| crystal | symmetry | case | functional | remark | result | measured |
|---|---|---|---|---|---|---|
| Ge$_{2}$ZrTiO$_{6}$ | P4/mmm, tetragonal | P = 2 GPa | LDA | - | average volume per atom 12.1 Å3/atom | - |
| PbZnO$_{2}$ | P4mm, tetragonal | - | LDA | doubtful: it relaxed to a cell whose proportions differ from the given one's by over 8% | formation energy -1.28 eV/atom | - |
| Si$_{8}$C$_{7}$Ge | Pm, monoclinic | ε$_{biax}$ = +2% in the (100) plane | PBEsol | doubtful | ΔE vs. the undeformed cell 10.06 meV atom⁻¹ | - |
| Cr$_{3}$MgO$_{6}$ | Cmmm, orthorhombic | - | PBE+U | - | lattice parameter a 7.108 Å; unit-cell parameter b 9.938 Å; unit-cell parameter c 3.065 Å | - |
| Cd2AsCl | P3m1 | +2% uniaxial strain along [0001], other dimensions held | PBEsol | - | frequency of the lowest Γ-point optical mode (negative values denote imaginary frequencies) 30.18 cm^-1 | - |
| trimagnesium diarsenide (Mg$_{3}$As$_{2}$) | P-3m1, trigonal | in the Mg$_{3}$Sb$_{2}$ lattice | PW91 | - | calculated bandgap 0.00 eV | unstrained Mg3As2 (cubic, Ia-3): band gap 2.6 eV |
| aluminium antimonide (AlSb) | Pa-3, cubic | - | PBEsol | doubtful: the gap is so narrow that the bands may be crossed or inverted | calculated bandgap 0.02 eV | AlSb (zincblende, F-43m): band gap 1.63 eV |
| GaInPAs | I2$_{1}$2$_{1}$2$_{1}$, orthorhombic | - | PBE | - | average volume per atom 25.4 Å3/atom | - |
| Zr2TaNb2N5 | R3m | - | r2SCAN+rVV10 | - | N(E) within ~0.2 eV of E$_{F}$ 0.401 states/eV per atom | - |
| ordered InGa$_{0.5}$Al$_{0.5}$O$_3$ | P$\bar{6}$m2, #187 | - | PBE | - | Voigt–Reuss–Hill shear modulus 79.63 GPa; Young's modulus (Voigt–Reuss–Hill average) 207.5 GPa; elastic modulus C$_{11}$ 269.3 GPa; elastic modulus C$_{12}$ 136.8 GPa; elastic modulus C$_{13}$ 122.8 GPa | - |
| Ni$_{3}$PdGe$_{2}$Si$_{2}$ | Pm, monoclinic | - | PBEsol | - | formation energy -0.48 eV/atom | - |
| Tl$_{2}$Te$_{5}$ | I4/m, tetragonal | - | PBE | without LO-TO splitting | ω$_{max}$(Γ) 145 cm^-1 | - |
| ReTlS$_{4}$ | I4$_{1}$/amd, tetragonal | - | PBE | - | conduction-band effective mass 0.75 mₑ | - |
| wurtzite GaN | P63mc | - | WC | - | calculated bandgap 1.64 eV | band gap 3.4 eV (wurtzite, optical) |
| VNbCSi | R3m, rhombohedral | - | PBEsol | - | formation energy -0.47 eV/atom | - |
| hcp Pd | P63/mmc | +2% biaxial strain in the (10-10) plane | r²SCAN | without LO-TO splitting | ω$_{max}$(Γ) 194 cm^-1 | - |